compound & space group & system & method & result & measured \\
\hline
trigonal rubidium hexafluorozirconate & P$\bar{3}$m1 & - & GGA-PBEsol & a-axis lattice constant 6.118 Å; cell length c 4.794 Å & a = 6.16, c = 4.82 Å (diffraction) \\
hexagonal BBi$_3$O$_9$Te & P6$_3$ & at the r2SCAN geometry & G₀W₀@r2SCAN & calculated E$_g$ 4.52 eV & - \\
rock-salt sodium chloride & Fm$\bar{3}$m & at the r2SCAN geometry & LC-ωPBE & calculated E$_g$ 12.00 eV & band gap 8.5 eV (NaCl structure, approximate value) \\
CoP & Pnma & - & GGA-PBE & cell volume per atom 11.5 A^3/atom & volume 11.66 Å³/atom (diffraction) \\